HSE06 gives Cu2CdGeTe4 in I-42m (-1.2% biaxial strain in the (001) plane) a computed smallest direct gap of 0.756 eV, an energy relative to the unstrained cell of 1.681 meV/atom and a mean in-plane stress, positive in tension of -0.770 GPa.
GFN1-xTB (tight binding) gives ordered ZrSe0.5S0.5 in Ama2, No. 40 a density of states within about 0.4 eV of the Fermi level of 3.600 states/eV per atom and an energy relative to the Imma order of -6.127 meV/atom.
GFN1-xTB (tight binding) gives GaAl3P4 in Pmm2 (+0.75% biaxial strain in the (100) plane) a volume of 21.9 Å³ per atom.
r2SCAN gives AgCa2 in Pnma, No. 62 a volume of 33.3 Å³ per atom.
r2SCAN-L predicts that C12H28NiP2Se4 in P21/c, No. 14 (under an applied pressure of 6 GPa) has a computed band gap of 1.16 eV.
GFN1-xTB (tight binding) gives AlIn2P2As in P3m1, No. 156 ((0001) in-plane biaxial strain of -0.8%) an energy relative to the unstrained cell of 1.104 meV/atom and a mean in-plane stress, positive in tension of -0.898 GPa.
r2SCAN gives BiCaAsO6 in P312, No. 149 a volume of 13.2 Å³ per atom.
PET-MAD-S 1.6+D3(BJ) (machine-learned potential) gives Cl in Cmce a volume of 26.6 Å³ per atom. Experimentally, it has a volume of 28.35 Å³/atom (100 K, diffraction).
vdW-DF-C09 gives ordered GaTa0.5Nb0.5O4 in Cmmm, No. 65 (under an applied pressure of 6 GPa) a volume of 10.7 Å³ per atom.
PET-OMat-S (machine-learned potential) gives VMoNi12In2 in I4/mmm a volume of 12.2 Å³ per atom.
r2SCAN predicts that CdCrO2 in R-3m, No. 166 has a volume of 12.8 Å³ per atom.
PBEsol gives Sn2AgNi in P21/m, No. 11 (-1.5% [010] uniaxial strain) a density of states within about 0.2 eV of the Fermi level of 0.378 states/eV per atom, an energy relative to the unstrained cell of 0.113 meV/atom and a uniaxial stress, positive in tension of -0.255 GPa.
WC gives Co6NiTi in P4/mmm, No. 123 (P4/mmm atomic arrangement with 67% mixed pairs) a net moment of 1.04 μB per atom.
WC predicts that AlPdMg2 in P4/mmm, No. 123 ([100] axis strained by -3.6%, remaining dimensions unchanged) has a density of states within about 0.2 eV of the Fermi level of 0.333 states/eV per atom and a mean Fermi velocity of 9.151 10⁵ m/s.
rev-vdW-DF2 gives PbS2O8 in C2/m, No. 12 an energy of formation of -1.16 eV per atom.
OFR2 gives CoFe3Si4 in R3, No. 146 (under biaxial strain of +3.6% in the (0001) plane, other dimensions fixed) a density of states within about 0.2 eV of the Fermi level of 0.535 states/eV per atom, a spin polarisation near the Fermi level of -64.88 % and a largest spin moment on one atom of 1.042 μB.
PBEsol predicts that Ge2Sn4Se5Te in P3m1, No. 156 has a volume of 25.4 Å³ per atom.
PBEsol predicts that NiPt3Fe4 in I4/mmm, No. 139 has an energy of formation of -0.16 eV per atom.
MACE-MPA-0 (machine-learned potential) gives Mg3Hg2Se5 in I-4m2 a shear modulus (Hill average) of 15.46 GPa, a Young's modulus (Hill average) of 41.22 GPa, an elastic constant C11 of 66.47 GPa, an elastic constant C12 of 22.26 GPa, an elastic constant C13 of 35.45 GPa and an elastic constant C33 of 51.38 GPa.
HSE06 predicts that ZnCdGeSe4 in I-4, No. 82 has a mean electron mass of 0.17 electron masses.
LDA predicts that ordered TlOCl0.5Br0.5 in Pmm2, No. 25 (remark: doubtful: it includes the strain energy of another functional's geometry) has an energy of formation of -0.92 eV per atom.
PBEsol gives ordered CdSe0.5S0.25Te0.25 in I-42m, No. 121 an energy of formation of -0.52 eV per atom.
PBEsol predicts that LaLuSbBi in R3m, No. 160 has a volume of 31.0 Å³ per atom.
optB88-vdW gives InAuO2 in P63/mmc, No. 194 (fixed AuBiO2 cell) a density of states within about 0.2 eV of the Fermi level of 0.378 states/eV per atom.